Simulation summary

formula; symmetry; system; method; remark; formation energy [eV/atom]; lab value
InN3ScY; I4mm; -; revTPSS; doubtful: it includes the strain energy of another functional's geometry; -1.16; -
chalcopyrite AgAlSe2; I-42d; -; PBE+D3(BJ); -; -0.54; -
Sn3S2; P21/m; sheet, 1 layer; PET-OMat-S (machine-learned potential); doubtful: it includes the strain energy of another functional's geometry; -0.18; -
HfS8SnZr2; Cm; atomically thin sheet, 1 layer; DFT (LDA); doubtful: it includes the strain energy of another functional's geometry; -1.40; -
La2Mg5Cd3; C222; -; PBEsol+D3(BJ); doubtful: it includes the strain energy of another functional's geometry; -0.06; -
CsCl-type AlIr; -; -; DFT-PBEsol; -; -0.91; formation enthalpy -185.5 kJ/mol, or -0.9613 eV/atom (powder, direct synthesis calorimetry)
hafnium silicate (HfSiO4); I4_1md; -; DFT-r2SCAN; -; -3.14; HfSiO4 (hafnon (zircon structure), I41/amd): formation enthalpy -2050.6 kJ/mol (298 K, drop solution calorimetry)
Ga2AlAsSb2; P3m1; -; vdW-DF-cx; doubtful: it includes the strain energy of another functional's geometry; -0.14; -